Au₃Pd₄Ta₂ in #12 by MACE-MPA-0 (machine-learned potential) → volume 16.3 Å³/atom
FeRhAs2 in Pmn21 by PET-OMat-S (machine-learned potential) → volume 14.7 Å³/atom
CaHOF in #31 by r²SCAN+rVV10 → volume 12.0 Å³/atom
GaAlMg₂S₅ in #12 by rev-vdW-DF2 → volume 20.0 Å³/atom
Ta4Mo2C5 in C2 by DFT-PBEsol → volume 11.6 Å³/atom
ZnSr₂O₃ in #71 by MACE-MPA-0 (machine-learned potential) → volume 15.3 Å³/atom
NiPtRu₂ in #160 by DFT-r2SCAN → volume 13.4 Å³/atom
Co₂KSe₂ in #139 by MACE-MPA-0 (machine-learned potential) → volume 20.4 Å³/atom
Ru₂V₃ in #123 by MACE-MPA-0 (machine-learned potential) → volume 13.6 Å³/atom
Cu₃CaGe₄O₁₂ in #204 by DFT-HSE06 → volume 9.4 Å³/atom
periclase (magnesium oxide) by vdW-DF2 → volume 9.8 Å³/atom [experiment: volume 9.35 Å³/atom (300 K, diffraction)]
Ba₂CN₂Br₂ in #12 by r²SCAN+SOC → volume 26.8 Å³/atom
Ga₃BP₄ in #25 by DFT-PBEsol → volume 17.7 Å³/atom
ordered Cs₀.₅Rb₀.₅SrSb in #99 by DFT-PBEsol → volume 45.3 Å³/atom
Co4NiCu2 in R-3m by DFT-PBEsol → volume 10.6 Å³/atom
RhTa₄Zr₄ in #139 by PET-OMat-S (machine-learned potential) → volume 19.4 Å³/atom
ordered Hf₀.₇₅Zr₀.₂₅Se₂ in #166 by r²SCAN+D3(BJ) → volume 25.8 Å³/atom
Ga₂WNb₅ in #115 by SevenNet-l3i5 (machine-learned potential) → volume 17.2 Å³/atom
Sn5Se6 in C2/m by SevenNet-l3i5 (machine-learned potential) → volume 28.8 Å³/atom
Cd₂Ta₈C₄AsP in #44 by PET-MAD-S 1.6 (machine-learned potential) → volume 14.7 Å³/atom
WZrO₄ in #141 by DFT-r2SCAN → volume 10.4 Å³/atom
MoW₂ZrSe₅S₃ in #6 by GFN1-xTB (tight binding) (remark: doubtful: it relaxed to a cell whose proportions differ from the given one's by over 8%) → volume 19.5 Å³/atom
Hf₅MgN₆ in #12 by DFT-r2SCAN → volume 11.3 Å³/atom
ScHfIrCu in F-43m by DFT-PBEsol → volume 16.6 Å³/atom